DFT-PBEsol gives tetragonal intermetallic Ti8Ni (space group #139) a calculated band-gap energy of 0.00 eV.
GW (G0W0@LDA) gives B1 NaF (+1.6% (001) biaxial strain) a calculated band-gap energy of 10.93 eV. In the lab, unstrained NaF (Fm-3m) shows an optical gap of 10.71 eV.
DFT-HSE06 predicts that Rh7Co (space group I4/mmm) has a calculated band-gap energy of 0.00 eV.
v2-sregTM gives tetragonal intermetallic Ni3Cu5 (space group #99) (uniaxial [110] strain of +1%) a calculated band-gap energy of 0.00 eV.
HISS+SOC predicts that triclinic C4H4GaI3N2 (space group #2) has a calculated band-gap energy of 3.56 eV.
GAM gives trigonal hafnium vanadium aluminum carbide HfV3Al2C2 (space group #156) a calculated band-gap energy of 0.00 eV.
PBEsol+DMFT predicts that rhombohedral ordered Ta0.5Nb0.5O2 (space group #160) has a calculated band-gap energy of 0.00 eV.
PBEsol+DMFT gives tetragonal intermetallic MnFeCoPt (space group #119) (constrained to the MnFeCoNi lattice) a calculated band-gap energy of 0.00 eV.
DFT-PBEsol gives cubic hafnium rhodium boride HfRh3B (space group #221) a calculated band-gap energy of 0.00 eV.
HISS gives orthorhombic BiSc8SbTe6 (space group #42) (uniaxial [010] strain of +2%) a calculated band-gap energy of 0.00 eV.
DFT-HSE06 predicts that α-AgGaO2 (space group R-3m) (+1.6% uniaxial strain along [0001]) has a calculated band-gap energy of 1.93 eV. In experiments on unstrained AgGaO2 (α, delafossite, R-3m), the band gap is 2.38 eV.
optB88-vdW predicts that tetragonal potassium copper sulfide KCu4S3 (space group #123) (-1% (001) biaxial strain) has a calculated band-gap energy of 0.00 eV. Experimentally, unstrained KCu4S3 (P4/mmm) has a band gap of 0 eV (metallic, no gap).
optB88-vdW predicts that PbCd6S7 (space group R3m) has a calculated band-gap energy of 1.23 eV.
DFT-r2SCAN gives HfTiPt3Ni3 (space group Fmmm) (at 3 GPa) a calculated band-gap energy of 0.00 eV.
r2SCAN+SOC gives rhombohedral potassium iron fluoride KFeF6 (space group #148) a calculated band-gap energy of 1.98 eV.
DFT-HSE06 predicts that orthorhombic AlIn5As4Sb2 (space group #25) has a calculated band-gap energy of 0.45 eV.
DFT-HSE06 gives monoclinic francium cesium gold selenide FrCsAu6Se4 (space group #12) (+2.4% (010) biaxial strain) a calculated band-gap energy of 2.91 eV.
DFT-r2SCAN gives RhCo2Ir2Al5 (space group P4/mmm) (on the lattice of RhCo2Ni2Al5) a calculated band-gap energy of 0.00 eV.
DFT-HSE06 gives B1 ScSe (-3% (111) biaxial strain) a calculated band-gap energy of 0.00 eV.
DFT-HSE06 predicts that Pd7Cu2 (space group C2/m) has a calculated band-gap energy of 0.00 eV.
vdW-DF2 predicts that orthorhombic ordered InP0.6Sb0.4 (space group #44) (+1.5% (001) biaxial strain) has a calculated band-gap energy of 0.00 eV.
DFT-HSE06 gives orthorhombic PtTeSe (space group #31) a calculated band-gap energy of 0.00 eV.
optB86b-vdW predicts that rhombohedral ordered AlP0.5As0.5 (space group #160) has a calculated band-gap energy of 1.38 eV.
DFT-HSE06 predicts that MgSc2Rh (space group P4/mmm) has a calculated band-gap energy of 0.00 eV.
DD-r2SCANH gives orthorhombic TiCaO3 a calculated band-gap energy of 4.37 eV. Measurements on it find a band gap of 3.4 eV (ceramic, approximate).
HSE12s predicts that TaSn2S6 (space group R-3) (+0.75% shear strain between [11-20] and [0001]) has a calculated band-gap energy of 0.00 eV.
DFT (LDA) gives kyanite (Al2SiO5) (uniaxial [100] strain of -2.4%) a calculated band-gap energy of 5.84 eV. Experiment gives unstrained Al2SiO5 (kyanite, P-1) a band gap of 9.4 eV (300 K, normal-incidence specular reflectance).
DFT-HSE06 gives tetragonal barium titanium tin oxide Ba2TiSnO6 (space group #123) ([001]–[110] shear strain: +1.8%) a calculated band-gap energy of 4.06 eV.
DFT-HSE06 gives cubic lead tin oxide Pb3SnO (space group #221) a calculated band-gap energy of 0.00 eV.
DFT-PBEsol predicts that orthorhombic ZnCu2GeS4 (space group #40) (+1.5% (100) biaxial strain) has a calculated band-gap energy of 0.00 eV. In experiments on unstrained ZnCu2GeS4 (phase not stated), the band gap is 2.04 eV.
DFT-r2SCAN predicts that CeNi (space group Cmcm) (-0.5% uniaxial strain along [010]) has a calculated band-gap energy of 0.00 eV. When unstrained CeNi (Cmcm) is measured, the band gap is 0 eV (a metal, no gap).
DFT-HSE06 predicts that Ba2BiNbO6 (space group R3) has a calculated band-gap energy of 4.00 eV. As measured, Ba2BiNbO6 (double perovskite, R-3) has a band gap of 2.8 eV (film, 300 K, UV-vis-NIR absorption).